First-principles data

| formula | symmetry | case | functional | cell volume per atom [Å³ per atom] | experiment |
|---|---|---|---|---|---|
| Fe$_2$Co$_3$Pt$_3$ | P4mm | - | PET-OMat-S (machine-learned potential) | 13 | - |
| Tm2CoNi2 | Cmce | - | DFT-PBE | 17 | - |
| CaCu5-type LaNi$_5$ | - | - | DFT-r2SCAN | 14 | volume 14.42 Å³/atom (diffraction) |
| TiZnGa2 | P4/mmm | +0.5% uniaxial strain along [001] | PET-OMat-S (machine-learned potential) | 15 | - |
| wurtzite MgTe | P63mc | - | optB88-vdW | 35 | volume 32.42 Å³/atom (diffraction) |
| Th$_2$BiN$_2$ | I4/mmm | at 1 GPa | SCAN | 23 | Th2BiN2 (I4/mmm) at ambient pressure: volume 22.62 Å³/atom (diffraction) |
| In4PAsSb2 | P3m1 | - | DFT-r2SCAN | 31 | - |
| L10 MnGa | P4/mmm | - | PET-OMat-S (machine-learned potential) | 13 | - |
| TiMoRu$_2$ | P4/mmm | +1% uniaxial strain along [001] | DFT-PBE | 15 | - |
| CdFe$_2$O$_4$ | I4$_1$/amd | -2% biaxial strain in the (001) plane | MACE-MPA-0 (machine-learned potential) | 12 | - |
| HfZr$_2$TiO$_8$ | I$\bar{4}$2m | - | DFT-PBEsol | 11 | - |
| 2H-WS$_2$ | P6$_3$/mmc | +1.5% biaxial strain in the (0001) plane | GFN1-xTB (tight binding) | 17 | unstrained WS2 (P63/mmc): volume 17.68 Å³/atom (diffraction) |